* RbSrF$_3$ in P4/mbm: r²SCAN magnitude of C$_Q$(Sr) 1.38 MHz, highest zero-field quadrupole resonance frequency of the Sr nuclei 0.230 MHz
* TbMn$_2$Si$_2$ in I4/mmm: r²SCAN total mag. moment w/o 4f contribution 0.00 μB per formula unit
* Lu2BiO2 in I4/mmm: r²SCAN wavelength at the reflectance minimum 500 nm, reflectivity at the dip wavelength 9 %
* Cs3MnF7 in P4/mbm: r²SCAN+U mean atomic volume 19.7 Å3/atom [expt.: volume = 19.84 Å³/atom (diffraction)]
* V$_2$CoGa in P4/mmm: r²SCAN intensity reflection coefficient at 450 nm 58 %, intensity reflection coefficient at 550 nm 56 %, intensity reflection coefficient at 633 nm 58 %, intensity reflection coefficient at 650 nm 58 %
* ordered TaW$_{0.8}$Mo$_{0.2}$ in P4/mmm: r²SCAN ρλ figure of merit along the worst transport axis 8.83 ×10⁻¹⁶ Ω m²
* TlCu(SO$_4$)$_2$ in P-3: r²SCAN+U mean atomic volume 13.6 Å3/atom
* Y$_4$Rh$_2$IrCu in P4/mmm: r²SCAN formation energy -0.71 eV/atom
* HgSbI in C2/m: HSE computed electronic band gap 1.31 eV
* Mg2TiZn3 in P4/mmm: r²SCAN real part of the dielectric function at 633 nm -4.6, ε$_2$ at 633 nm 25
* MgNiCo$_5$O$_{12}$ in P1: r²SCAN+U+rVV10 C$_{44}$ 20.7 GPa, C$_{55}$ 20.1 GPa, C$_{66}$ 129 GPa, C$_{14}$ -0.4 GPa, C$_{15}$ -3.0 GPa, C$_{16}$ -2.0 GPa
* ordered Sr$_{0.25}$Ca$_{0.75}$Se in P4/mmm: r²SCAN+rVV10 principal EFG component V$_{zz}$ at the Sr site 1.93 ×10²¹ V/m², strontium electric field gradient (EFG) asymmetry parameter 0.00, magnitude of C$_Q$(Sr) 14.2 MHz, highest zero-field quadrupole resonance frequency of the Sr nuclei 2.37 MHz